Calculated properties

- Bi₃O₅ [P1̄]: DFT (r2SCAN) shear modulus 26.1 GPa, Young's modulus of elasticity 69.6 GPa, negative ratio of transverse to axial strain 0.33, theoretical density 8.77 g/cm^3, hydrostatic bulk modulus 66.8 GPa, AU 2.3
- Sr11LaFe6Mo6O36 [P1]: r2SCAN+U shear modulus 60.9 GPa, Young's modulus of elasticity 163 GPa, negative ratio of transverse to axial strain 0.34, theoretical density 5.78 g/cm^3, hydrostatic bulk modulus 166 GPa, AU 1.2
- BaPdAlSi₂ [I4̄m2]: DFT (r2SCAN) shear modulus 47.4 GPa, Young's modulus of elasticity 119 GPa, negative ratio of transverse to axial strain 0.26, theoretical density 5.39 g/cm^3, hydrostatic bulk modulus 81.3 GPa, AU 0.19
- Zr₃Al₃C [Fd3̄m]: DFT (r2SCAN) shear modulus 84.2 GPa, Young's modulus of elasticity 209 GPa, negative ratio of transverse to axial strain 0.24, theoretical density 5.12 g/cm^3, hydrostatic bulk modulus 135 GPa, AU 0.00
- SrRuIrGe₂ [I4̄m2]: DFT (r2SCAN) shear modulus 65.8 GPa, Young's modulus of elasticity 161 GPa, negative ratio of transverse to axial strain 0.23, theoretical density 9.14 g/cm^3, hydrostatic bulk modulus 93.4 GPa, AU 0.40
- MnCr₂NbO₈ [Cmmm]: r2SCAN+U shear modulus 109 GPa, Young's modulus of elasticity 282 GPa, negative ratio of transverse to axial strain 0.29, theoretical density 5.19 g/cm^3, hydrostatic bulk modulus 221 GPa, AU 1.8
- La4Co2Ag [Cmcm]: DFT (r2SCAN) shear modulus 14.0 GPa, Young's modulus of elasticity 37.8 GPa, negative ratio of transverse to axial strain 0.35, theoretical density 6.98 g/cm^3, hydrostatic bulk modulus 42.2 GPa, AU 0.37
- Co4InGe6 [I-42m]: DFT (r2SCAN) shear modulus 69.0 GPa, Young's modulus of elasticity 178 GPa, negative ratio of transverse to axial strain 0.29, theoretical density 7.97 g/cm^3, hydrostatic bulk modulus 139 GPa, AU 0.48
- NaPr₂IrO₆ [P2₁/c]: DFT (r2SCAN) shear modulus 54.8 GPa, Young's modulus of elasticity 143 GPa, negative ratio of transverse to axial strain 0.31, theoretical density 7.49 g/cm^3, hydrostatic bulk modulus 123 GPa, AU 0.37
- Cu₃Cr₈SnS₁₆ [R3m]: DFT (r2SCAN) shear modulus 38.7 GPa, Young's modulus of elasticity 102 GPa, negative ratio of transverse to axial strain 0.32, theoretical density 4.14 g/cm^3, hydrostatic bulk modulus 93.3 GPa, AU 0.15
- SrTe2O5 [P21/c]: DFT (r2SCAN) shear modulus 13.1 GPa, Young's modulus of elasticity 33.5 GPa, negative ratio of transverse to axial strain 0.28, theoretical density 4.66 g/cm^3, hydrostatic bulk modulus 23.3 GPa, AU 2.8
- Li₂AcRhH₈ [P3̄m1]: DFT (r2SCAN) shear modulus 37.1 GPa, Young's modulus of elasticity 89.9 GPa, negative ratio of transverse to axial strain 0.21, theoretical density 4.91 g/cm^3, hydrostatic bulk modulus 51.3 GPa, AU 0.45
- Ta₄Ru [I4/m]: DFT (r2SCAN) shear modulus 82.4 GPa, Young's modulus of elasticity 221 GPa, negative ratio of transverse to axial strain 0.34, theoretical density 16.1 g/cm^3, hydrostatic bulk modulus 230 GPa, AU 0.04
- chloromagnesite (anhydrous magnesium chloride): r2SCAN+rVV10 shear modulus 14.0 GPa, Young's modulus of elasticity 35.2 GPa, negative ratio of transverse to axial strain 0.25, theoretical density 2.38 g/cm^3, hydrostatic bulk modulus 20.0 GPa, AU 4.0 [experiment: density 2320 kg/m³ (hexagonal, 298 K)]
- La6IrP2Se3 [C2/m]: r2SCAN+rVV10 shear modulus 38.5 GPa, Young's modulus of elasticity 98.5 GPa, negative ratio of transverse to axial strain 0.28, theoretical density 6.59 g/cm^3, hydrostatic bulk modulus 74.2 GPa, AU 0.63
- Sr2RhRuO8 [P1]: DFT (r2SCAN) shear modulus 30.6 GPa, Young's modulus of elasticity 78.8 GPa, negative ratio of transverse to axial strain 0.29, theoretical density 4.84 g/cm^3, hydrostatic bulk modulus 58.1 GPa, AU 1.3
- La₃Nb₂N₆ [I4/mmm]: DFT (r2SCAN) shear modulus 83.2 GPa, Young's modulus of elasticity 214 GPa, negative ratio of transverse to axial strain 0.28, theoretical density 6.81 g/cm^3, hydrostatic bulk modulus 165 GPa, AU 0.30
- CaScF₅ [C2/c]: DFT (r2SCAN) shear modulus 31.3 GPa, Young's modulus of elasticity 82.2 GPa, negative ratio of transverse to axial strain 0.32, theoretical density 2.77 g/cm^3, hydrostatic bulk modulus 73.5 GPa, AU 5.3
- Sr₂Zn₄Ga₃Sn [P4̄m2]: DFT (r2SCAN) shear modulus 32.2 GPa, Young's modulus of elasticity 81.3 GPa, negative ratio of transverse to axial strain 0.26, theoretical density 6.01 g/cm^3, hydrostatic bulk modulus 57.0 GPa, AU 0.08
- Y₂ZrCo₂ [Immm]: DFT (r2SCAN) shear modulus 32.7 GPa, Young's modulus of elasticity 85.8 GPa, negative ratio of transverse to axial strain 0.31, theoretical density 6.21 g/cm^3, hydrostatic bulk modulus 73.0 GPa, AU 1.1
- Rb₂S (dirubidium sulfide) [Pnma]: r2SCAN+rVV10 shear modulus 7.9 GPa, Young's modulus of elasticity 20.7 GPa, negative ratio of transverse to axial strain 0.32, theoretical density 3.30 g/cm^3, hydrostatic bulk modulus 18.3 GPa, AU 0.36 [experiment: Rb2S (cubic, Fm-3m): density 2.91 g/cm³ (298 K)]
- MgMnGa₄Se₈ [C2]: r2SCAN+rVV10 shear modulus 21.8 GPa, Young's modulus of elasticity 55.6 GPa, negative ratio of transverse to axial strain 0.27, theoretical density 4.72 g/cm^3, hydrostatic bulk modulus 40.9 GPa, AU 1.2
- TiIr₂Pt [P4/mmm]: DFT (r2SCAN) shear modulus 191 GPa, Young's modulus of elasticity 474 GPa, negative ratio of transverse to axial strain 0.24, theoretical density 18 g/cm^3, hydrostatic bulk modulus 304 GPa, AU 0.32
- La₂MgIrO₆ [P2₁/c]: DFT (r2SCAN) shear modulus 66.0 GPa, Young's modulus of elasticity 174 GPa, negative ratio of transverse to axial strain 0.32, theoretical density 7.88 g/cm^3, hydrostatic bulk modulus 158 GPa, AU 0.40
- α-PbO2-type magnesium dihydride: DFT (r2SCAN) shear modulus 36.5 GPa, Young's modulus of elasticity 88.4 GPa, negative ratio of transverse to axial strain 0.21, theoretical density 1.48 g/cm^3, hydrostatic bulk modulus 50.9 GPa, AU 0.19 [experiment: bulk modulus 44 GPa (295 K); MgH2 (β, rutile type, P42/mnm): density 1.42 g/cm³ (calculated from unit cell)]
- K₂Tl₂PtO₆ [C2/m]: DFT (r2SCAN) shear modulus 33.1 GPa, Young's modulus of elasticity 86.0 GPa, negative ratio of transverse to axial strain 0.30, theoretical density 7.31 g/cm^3, hydrostatic bulk modulus 65.3 GPa, AU 1.7
- PrRh₂P₂ [P4/nmm]: DFT (r2SCAN) shear modulus 74.1 GPa, Young's modulus of elasticity 194 GPa, negative ratio of transverse to axial strain 0.31, theoretical density 8.14 g/cm^3, hydrostatic bulk modulus 167 GPa, AU 0.10
- Ag₂MgF₄ [I4/mmm]: DFT (r2SCAN) shear modulus 13.0 GPa, Young's modulus of elasticity 37.1 GPa, negative ratio of transverse to axial strain 0.42, theoretical density 5.70 g/cm^3, hydrostatic bulk modulus 80.2 GPa, AU 19
- Ca₂Rh₂Ga₃ [C2/m]: DFT (r2SCAN) shear modulus 37.6 GPa, Young's modulus of elasticity 97.4 GPa, negative ratio of transverse to axial strain 0.29, theoretical density 6.05 g/cm^3, hydrostatic bulk modulus 74.0 GPa, AU 1.6
- Ba₄Ag₃Au [Pm]: DFT (r2SCAN) shear modulus 12.2 GPa, Young's modulus of elasticity 31.8 GPa, negative ratio of transverse to axial strain 0.30, theoretical density 6.27 g/cm^3, hydrostatic bulk modulus 25.8 GPa, AU 0.17
- TiTaGe₂Sb₂ [P4mm]: DFT (r2SCAN) shear modulus 87.2 GPa, Young's modulus of elasticity 211 GPa, negative ratio of transverse to axial strain 0.21, theoretical density 9.05 g/cm^3, hydrostatic bulk modulus 122 GPa, AU 0.14
- Nb₄WSe₁₀ [R3m]: r2SCAN+rVV10 shear modulus 27.6 GPa, Young's modulus of elasticity 69.1 GPa, negative ratio of transverse to axial strain 0.25, theoretical density 6.75 g/cm^3, hydrostatic bulk modulus 36.3 GPa, AU 3.9